Simulation summary

Q: What does DFT-LDA give for LiAlGeO4 (I-4)?
A: The calculated bandgap energy is 4.01 eV.

Task: estimate the DFT (PBEsol) result for K4ZnAs2 (R-3m) (-1% biaxial strain in the (0001) plane).
Answer: calculated bandgap energy 0.78 eV

Q: What does HSE06@PBE give for rock-salt SrS (Fm-3m)?
A: The calculated bandgap energy is 3.48 eV.
Experiment gives it a band gap of 4.1 eV (298 K).

Task: estimate the PBE0@PBE result for InAl₂BN₄ (P4̄2m, #111) (+1% uniaxial strain along [001]).
Answer: calculated bandgap energy 3.96 eV

Task: estimate the WC result for the tin lead telluride SnPbTe₂ (P4/mmm, #123).
Answer: calculated bandgap energy 0.00 eV

Task: estimate the GW (G0W0 from PBE) result for the lithium iodide LiI (Fm3̄m, #225) (+1.5% biaxial strain in the (001) plane).
Answer: calculated bandgap energy 5.87 eV
In the lab, unstrained LiI (Fm-3m) shows a band gap of 5.9 eV.

Q: What does HSE06 hybrid DFT give for antifluorite Li₂S (at 3 GPa)?
A: The calculated bandgap energy is 4.31 eV.

Task: estimate the GLLB-SC result for wurtzite ZnO (P6₃mc, #186) (-0.8% biaxial strain in the (0001) plane).
Answer: calculated bandgap energy 2.31 eV
As measured, unstrained ZnO (P63mc) has a band gap of 3.28 eV (powder, 300 K, photoluminescence).

Task: estimate the DFT-LDA result for TiNb3 (P4/mmm).
Answer: calculated bandgap energy 0.00 eV

Q: What does PW91 give for the gallium aluminum antimonide GaAlSb₂ (P3m1, #156)?
A: The calculated bandgap energy is 0.17 eV.

Q: What does DFT-LDA give for wurtzite MgTe?
A: The calculated bandgap energy is 2.43 eV.
When it is measured, the band gap is 3.49 eV (β, wurtzite, direct).

Q: What does GFN1-xTB (tight binding) give for zinc-blende BP (F4̄3m, #216) (-3% biaxial strain in the (111) plane)?
A: The calculated bandgap energy is 1.86 eV.
Experimentally, unstrained BP (zinc blende, F-43m) has a band gap of 2.0 eV.